According to PBEsol, cubic ScNiCoIn in F4̄3m has a net magnetization of 0.21 μ_B/atom. Experimentally, VFeCoSi (alloy, Fm-3m) has a saturation moment per atom of 0.525 μB (film, 10 K, saturation magnetisation). According to AM05, VFeCoSi in F-43m has a net magnetization of 0.48 μ_B/atom. At the LDA level, monoclinic MoSn₂Se₆ in C2/m shows a net magnetization of 0.00 μ_B/atom. In experiments on Fe3Pt (Pm-3m), the saturation moment per atom is 2.24 μB (Cu3Au type, 0 K, ordered state). According to r2SCAN+SOC, L12-ordered Fe₃Pt has a net magnetization of 2.33 μ_B/atom. According to MS-PBEl, Mg2VTaN4 in P2/m has a net magnetization of 0.23 μ_B/atom. According to r2SCAN+rVV10, monoclinic FePtNi₁₀ in C2/m (uniaxial strain ε = -0.8% along [010]) has a net magnetization of 0.91 μ_B/atom. At the revTPSS level, tetragonal VFe₂ in I4/mmm (remark: doubtful) shows a net magnetization of 1.09 μ_B/atom. According to PBEsol, MnFe2Pt3 in P4/mmm (remark: not the ground state) has a net magnetization of 1.83 μ_B/atom. According to HSE06, tetragonal ZrCoNiSi₂ in I4̄m2 (uniaxial strain ε = -1% along [001]) has a net magnetization of 0.33 μ_B/atom. According to PBEsol, NiP2O6 in C2/m has a net magnetization of 0.22 μ_B/atom. At the r²SCAN level, cubic Na₂Rh in Fm3̄m shows a net magnetization of 0.32 μ_B/atom. At the PBEsol+SOC level, monoclinic KRuO₃ in P2₁/m shows a net magnetization of 0.19 μ_B/atom. According to LDA, MnGa2Se4 in I-4 (-3.6% biaxial strain in the (001) plane) has a net magnetization of 0.71 μ_B/atom. According to HSE06, orthorhombic Na₂VI₃F in Immm has a net magnetization of 0.43 μ_B/atom. At the LDA level, FeGe2 in I4/mcm shows a net magnetization of 0.37 μ_B/atom. At the BLYP level, orthorhombic Zr₂TiCu₂In₃ in Amm2 shows a net magnetization of 0.05 μ_B/atom. At the HISS level, trigonal Pb₂CoZnO₂Se₂ in P3m1 (remark: not the ground state) shows a net magnetization of 0.38 μ_B/atom. At the optPBE-vdW level, cubic CrMn₂Ni in Fm3̄m (+1.2% isotropic strain within the (001) plane) (remark: doubtful) shows a net magnetization of 1.06 μ_B/atom. According to PBEsol+SOC, hexagonal Gd₂O₃ in P3̄m1 (strained +1.12% in shear between [11̄00] and [0001]) has a net magnetization of 2.78 μ_B/atom. According to PBEsol, cubic Sr₂RuAlO₆ in Fm3̄m (+1% isotropic strain within the (001) plane) (remark: not the ground state) has a net magnetization of 0.25 μ_B/atom. Experiment gives unstrained Mn3Ge (D0_22, I4/mmm) a saturation moment per atom of 0.23 μB (298 K, composition Mn3.4Ge). At the HSE06 level, Cu3Au-type Mn₃Ge (+1% isotropic strain within the (001) plane) shows a net magnetization of 3.22 μ_B/atom. According to HISS, Zr3VRu4 in Im-3m has a net magnetization of 0.26 μ_B/atom. According to PBEsol, CoNi5 in P4/mmm has a net magnetization of 0.79 μ_B/atom. At the r²SCAN level, cubic NbCoNiAl in F4̄3m (at a pressure of 6 GPa) shows a net magnetization of 0.40 μ_B/atom. According to r²SCAN, rhombohedral BiCrF₆ in R3̄ has a net magnetization of 0.38 μ_B/atom. According to PBEsol+SOC, Na2NiO2 in R-3m has a net magnetization of 0.28 μ_B/atom. At the HSE06 level, tetragonal CrAg₈ in I4/mmm shows a net magnetization of 0.51 μ_B/atom. Experimentally, BiFeO3 (perovskite) has a saturation moment per atom of 0.01 μB (in a saturating field, 5 K, weak ferromagnetism of canted antiferromagnet, epitaxial film, SQUID magnetometry). At the HSE06 level, R-phase BiFeO₃ (-1% isotropic strain within the (0001) plane) shows a net magnetization of 0.00 μ_B/atom. At the LDA level, L10 MnPd (uniaxial strain ε = +1% along [001]) shows a net magnetization of 0.00 μ_B/atom. According to LDA, MnSb2 in I4/mcm has a net magnetization of 0.98 μ_B/atom. According to PBEsol, tetragonal Fe₂Co₃Mn in P4mm (remark: doubtful) has a net magnetization of 0.86 μ_B/atom. According to LDA, VRh2Sn in I4/mmm has a net magnetization of 0.33 μ_B/atom.